MoSe$_2$ (P$\bar{6}$m2, hexagonal), at 4 GPa
functional: HSE06+D3
calculated smallest direct gap: 2.083 eV
hole mass (harmonic mean over directions): 0.854 m_e
experimental value: MoSe2 (P63/mmc): hole mass 0.6 m_e (monolayer, 80 K, micro-ARPES); MoSe2 (P63/mmc) at ambient pressure: smallest direct gap 1.42 eV (bulk)

Ti2Co7 (Fmmm)
functional: EAM (force field)
volume: 12.6 Å³ per atom

C4H8N2O2Se (P-1), +1% biaxial strain in the (010) plane, other dimensions held
functional: AK13
calculated smallest direct gap: 2.878 eV

SiC2N4 (Pn-3m)
functional: r2SCAN
mean electron mass: 1.21 electron masses